| Crystal | Symmetry | Case | Method | Remark | Result | experimental value |
|---|---|---|---|---|---|---|
| SrNbNO2 | P4mm | C incorporated on the N sublattice (C_N), site fraction 1/8 | HSE06 | - | calculated widest gap near the Fermi level 1.337 eV; calculated gap between filled and empty levels 1.337 eV; net spin moment of the cell 1 μB; largest spin moment on one atom 0.502 μB | undoped SrNbNO2 (alloy, I4/mcm): band gap = 1.9 eV (optical absorption edge) |
| Lu2Cu2Co2AsP3 | C2 | - | SevenNet-l3i5 (machine-learned potential) | - | energy of formation -0.71 eV/atom | - |
| FeRh3Al2 | P4/mmm | - | SOGGA | - | density of states within about 0.4 eV of the Fermi level 0.534 states/eV per atom; spin polarisation near the Fermi level -54.44 %; largest spin moment on one atom 3.153 μB | - |
| ScTi2InC | P4/mmm | neutral C vacancy (V_C), vs. pure elements, 30 atoms/cell | r²SCAN+SOC | doubtful: it includes the strain energy of another functional's geometry | defect formation energy 3.13 eV | - |
| TaTi2C3(10-10) | P-3m1 | thickness t = 10.7 Å | PBEsol | - | work function 4.06 eV | - |
| Zr2Co2Sn | Cmmm | (110) surface, 11.2 Å film | HSE06 | doubtful: it includes the strain energy of another functional's geometry | surface energy 1.90 J/m2 | - |
| Ba2RuAlO6 | R-3m | neutral Ru-on-Al antisite (site 2 of 2), 40-atom cell | rev-vdW-DF2 | not the ground state; doubtful: the moment doesn't fit the electron count, so bands are partly filled on this k-mesh | net spin moment of the cell 7.226 μB; largest spin moment on one atom 1.644 μB | - |
| TaCo2B4(100) | Immm | thickness t = 7.6 Å | optB86b-vdW | doubtful: it includes the strain energy of another functional's geometry | surface energy 3.55 J/m2 | - |
| Sr3ScFe2O9 | P-3m1 | - | GAM | - | density of states within about 0.4 eV of the Fermi level 0.273 states/eV per atom; spin polarisation near the Fermi level 17.28 %; largest spin moment on one atom 3.004 μB | - |
| 6R-TaS2 | R3m | Lu incorporated on the Ta sublattice (Lu_Ta) (site 1 of 2), site fraction 1/8 | HSE06+D3(BJ) | - | density of states within about 0.4 eV of the Fermi level 0.320 states/eV per atom | - |
| EuHg3(0001) | P6_3/mmc | thickness t = 5.0 Å | r²SCAN+SOC | not the ground state; doubtful | net moment 1.85 μB/atom | - |
| LiLaO2 | P4/nmm | - | HSE06 | - | lattice constant a 3.531 Å; lattice constant c 9.267 Å; density 5.112 g/cm³; mean distance to the nearest neighbour 2.165 Å; mean distance from La to its nearest neighbour 2.124 Å | - |
| Mn4GaGe3 | R3 | - | LDA | - | density of states within about 0.4 eV of the Fermi level 0.710 states/eV per atom; spin polarisation near the Fermi level -2.78 % | - |
| Zr4Ru3PtGe4 | Pm | - | r2SCAN | - | volume 16.9 Å³/atom | - |
| Li2YScSe4 | P2/m | neutral antisite Y on the Li sublattice (Y_Li) (site 2 of 2), vs. pure elements, 32 atoms/cell | PBEsol | - | defect formation energy -0.89 eV | - |
| Na3Bi | P-3c1 | - | HSE12s+SOC | doubtful: the gap is so narrow that the bands may be crossed or inverted | calculated band gap 0.12 eV | Na3Bi (P63/mmc): band gap = 0.36 eV (film, 1 layer, 5 K, scanning tunnelling spectroscopy) |